According to DFT (PBEsol), A-type Y2O3 ((10-10)-plane biaxial strain: -1%) (remark: without LO-TO splitting) has a highest zone-center phonon frequency of 511 cm-1. In the lab, unstrained Y2O3 (Ia-3) shows a highest zone-centre phonon of 592 cm⁻¹ (powder, Raman).